First-principles data

Formula & Method & Average volume per atom [Å3/atom] & measured \\
\hline
B1 barium sulfide & vdW-DF-cx & 32.3 & volume 32.58 Å³/atom (diffraction) \\